DFT results

[HSE06] ordered Mg0.75Zn0.25O (100) in Imm2, no. 44, film thickness 3.5 Å: calculated minimum direct band gap = 3.772 eV
[HSE06] MgCdTe2 in R3m, (11-20) surface, 9.2 Å film: calculated minimum direct band gap = 2.692 eV
[HLE16] Sn2ZnO3 in Pmn21, sheet, 1 layer: calculated minimum direct band gap = 3.242 eV
[HISS] LuVO4 (lutetium vanadate) in P2/c, no. 13, (001) face, film thickness 5.1 Å: calculated minimum direct band gap = 5.334 eV [lab value: bulk LuVO4 (I41/amd): band gap = 3.87 eV (luminescence excitation spectra)]
[HSE12s] TiLi2N2 (11-20) in P-3m1, no. 164, film thickness 7.6 Å: calculated minimum direct band gap = 2.245 eV
[HSE06] Ag4SbSe4 (110) in C2/m, no. 12, film thickness 7.4 Å (remark: doubtful: the gap is so narrow that the bands may be crossed or inverted): calculated minimum direct band gap = 0.151 eV
[HSE06+D3] Bi2SSe2 in R3m, no. 160, 2D slab, 2L: calculated minimum direct band gap = 1.183 eV
[LDA] Ba2NH (barium hydride nitride) in P-3m1, no. 164, (11-20) face, film thickness 9.6 Å: calculated minimum direct band gap = 0.912 eV
[HSE12] InI2, (001) film, about 11 Å thick, with Cl for the outermost I: calculated minimum direct band gap = 3.063 eV
[HSE06] LiSb3O4Cl2 (110) in Amm2, no. 38, film thickness 5.6 Å (remark: doubtful: the cell's symmetry or starting geometry may have kept it from a lower structure): calculated minimum direct band gap = 3.145 eV
[HSE06] ordered Sr0.2Ca0.8O (010) in C2/m, no. 12, film thickness 3.4 Å: calculated minimum direct band gap = 3.345 eV
[HSE06] CsAuF6 (cesium hexafluoroaurate(V)) in R-3m, no. 166, (11-20) face, film thickness 4.0 Å: calculated minimum direct band gap = 4.752 eV